Computed values

Calculations on NaNGeO (space group R3m, rhombohedral) with MACE-MPA-0 (machine-learned potential) yield a mean atomic volume of 21 Å3/atom.
With PET-OMAD-S (machine-learned potential), we obtain for Cs2NaInF6 (space group Fm-3m) a mean atomic volume of 18 Å3/atom. In experiments on Cs2NaInF6 (Fm-3m), the volume is 17.65 Å³/atom (diffraction).
With AM05, we obtain for ScAuGe (space group P63mc, hexagonal) ((0001)-plane biaxial strain: -4.5%) a mean atomic volume of 17 Å3/atom. In experiments on unstrained ScAuGe (P63mc), the volume is 18.34 Å³/atom (diffraction).
With PET-OMAD-S (machine-learned potential), we obtain for SrAg2Ge2 (space group I4/mmm) a mean atomic volume of 21 Å3/atom. In the lab, it shows a volume of 21.49 Å³/atom (diffraction).